Calculated properties

According to HISS, UV2 (Fd-3m) (+4.5% uniaxial strain along [001]) has a calculated band gap of 0.0 eV.

According to LDA, Te2AsPCl2 (Cm) has a hole mass (harmonic mean over directions) of 0.578 m_e.

At the HSE06 level, TaCoSi (No. 62) shows a density of states within about 0.4 eV of the Fermi level of 0.207 states/eV per atom.

At the GW (G0W0@r2SCAN) level, LaAlSe2 (No. 8) (at 1.5 gigapascals) (remark: doubtful) shows a calculated smallest direct gap of 1.722 eV.

At the MACE-MPA-0 (machine-learned potential) level, elemental gallium (No. 205) shows a volume of 19 Å³ per atom. When Ga (Cmcm) is measured, the volume is 18.63 Å³/atom (220 K, diffraction).

According to PET-OMAD-S (machine-learned potential), Ta5Cr2 (R-3m) (+1.5% biaxial strain in the (0001) plane) has a volume of 16 Å³ per atom.

At the AM05 level, KHI2 (No. 166) shows a mean electron effective mass of 0.48 electron masses.

At the PET-MAD-S 1.6 (machine-learned potential) level, In5N2PAs2 (No. 44) shows a lowest optical phonon at the zone centre (negative if imaginary) of 51.66 cm⁻¹.

According to PBEsol, Y2CrTeO8 (No. 65) has a net magnetic moment of 0.2 μB per atom.

At the PBEsol level, CoAg2AuIn2 (No. 156) shows a formation energy of 0.1 eV per atom.

According to r2SCAN+SOC, TcPt3O6 (Cmmm) has a volume of 11 Å³ per atom.

At the rev-vdW-DF2 level, WPbS2Se2 (P3m1) shows a density of states within about 0.2 eV of the Fermi level of 0.381 states/eV per atom.

At the PBEsol level, ScNbMnFe (No. 131) ((001) biaxial strain, ε = +1.5%) shows a strain normal to the (001) plane of -0.976 %.

According to MACE-MPA-0 (machine-learned potential), RuCo6Ag3 (No. 156) (+3.6% [1-100] uniaxial strain) has a volume of 14 Å³ per atom.

According to PBEsol, Ga2AlAs3 (No. 36) (-1.5% [100] uniaxial strain) has a volume of 23 Å³ per atom.

At the PBEsol level, PbAl2ZrO6 (Amm2) shows a formation energy of -2.8 eV per atom.